rock-salt LiCl
functional: DFT (PBEsol)
atomic volume: 16.2 A^3/atom
expt.: volume = 17.00 Å³/atom (diffraction)